crystal & symmetry & case & theory & remark & result & expt. \\
\hline
MnNa2Cl4 & Pbam, #55 & no spin & RPBE & - & atomic volume 23 Å^3/atom & MnNa2Cl4 (Pbam): volume = 22.66 Å³/atom (diffraction) \\
NaSrMnO3 & Cmce & - & PBE+U & - & unit cell dimension a 5.581 Å; cell length b 11.23 Å; c-axis length 11.99 Å & - \\
TiCoLu2O6 & Fm-3m, #225 & - & r²SCAN & - & magnetization M 0.1 μB per atom & - \\
CsCNS & Pnma, #62 & +3.6% shear strain between [010] and [001] & r²SCAN+rVV10 & - & hole effective mass (harmonic mean over directions) 3.952 m₀ & - \\
SiO2 & P6222 & at 10 GPa & PBE+D3(BJ) & - & electron effective mass m* 0.53 m₀ & SiO2 (amorphous): electron mass = 0.5 m_e (film, tunnelling effective mass, thermally grown thin oxide, Fowler-Nordheim tunnelling) \\
W2Ta3C5 & R-3m, #166 & - & r²SCAN+rVV10 & - & density of states N(E) averaged over approximately E_F ± 0.2 eV 0.312 states/eV per atom & - \\
wurtzite zinc telluride & P63mc, #186 & - & PBEsol & - & G_VRH 23.98 GPa; Young's modulus E in the Hill approximation 62.19 GPa; C11 85.33 GPa; C12 37.86 GPa; C13 27.73 GPa & ZnTe (F-43m): shear modulus = 23.5 GPa; ZnTe (zincblende, F-43m): Young's modulus = 64 GPa (isotropic polycrystal average) \\
Cr4S3Se3 & R3, #146 & +1.6% uniaxial strain along [0001] & LAK & - & largest local magnetic moment (spin contribution) 2.983 Bohr magnetons & - \\
Pt (platinum) & - & - & LDA & - & C44 80.52 GPa & C44 = 77 GPa (fcc) \\
Cs2AgTaS4 & Fddd & - & PBEsol & doubtful & electron effective mass m* 1.09 m₀ & - \\
AlB5N6 & P-62m, #189 & +1.5% uniaxial strain along [1-100] & PBEsol+D3(BJ) & - & calculated E_gap 3.7 eV & - \\
GeSe & - & sheet, -1.5% biaxial strain in its plane & HSEsol & - & E_vac − E_VBM 4.2 eV & - \\
SnSe2 (tin diselenide) & - & free-standing 2D crystal, +0.5% biaxial strain in its plane & SevenNet-0 (machine-learned potential) & - & energy relative to the unstrained structure 0.364 meV/atom; mean in-plane stress (σ_xx + σ_yy)/2 (negative in compression) 0.266 N/m & - \\
GeBiSbTe4 & - & sheet & PBE & doubtful & hole effective mass (harmonic mean over directions) 0.634 m₀ & - \\
AuPtCs2H6 & Fm-3m, #225 & - & SevenNet-l3i5 (machine-learned potential) & - & minimum optical phonon frequency ω_min at the Γ point (imaginary modes negative) 26.77 cm^-1 & - \\
CaRbBr2I & Pmma, #51 & +1.2% uniaxial strain along [001] & PBE & - & calculated direct band gap 3.473 eV & - \\
Hg3S2Te & C2, #5 & +1.2% biaxial strain in the (100) plane & PBE+D3 & - & energy relative to the unstrained structure 1.173 meV/atom; average in-plane stress (σ_xx + σ_yy)/2 (tensile > 0) 0.550 GPa & - \\
cuprite-type silver oxide & - & - & WC & - & minimum optical phonon frequency ω_min at the Γ point (imaginary modes negative) 40.62 cm^-1 & - \\
SnGe13 & Cm, #8 & -1% biaxial strain in the (010) plane & SevenNet-l3i5 (machine-learned potential) & - & atomic volume 24 Å^3/atom & - \\
PbSiCl6 & P312, #149 & +2.25% shear strain between [11-20] and [0001] & GW (G0W0@PBE) & - & calculated direct band gap 5.574 eV & - \\
h-boron nitride & P63/mmc, #194 & +2.4% biaxial strain in the (0001) plane, other dimensions held & r²SCANh & - & calculated direct band gap 4.668 eV & BN (hexagonal (layered), P63/mmc): smallest direct gap = 6.42 eV (film, 300 K, photocurrent excitation spectroscopy) \\
VWGe4 & Pmc21 & - & r²SCAN & - & mass per unit volume 9.435 g/cm³; avg. NN distance r_NN 2.570 Å; unit cell dimension a 3.417 Å; cell length b 8.547 Å; c-axis length 6.332 Å; average distance from the W site to its 9 nearest neighbors 2.683 Å & - \\
4Hc-tantalum diselenide & P63mc, #186 & - & PBE & doubtful & density of states N(E) averaged over approximately E_F ± 0.4 eV 0.648 states/eV per atom & - \\
Al2PSb & R3m & -3% uniaxial strain along [0001], other dimensions held & PET-MAD-S 1.6+D3(BJ) (machine-learned potential) & - & energy relative to the unstrained structure 9.328 meV/atom; uniaxial stress (tension positive) -4.133 GPa & - \\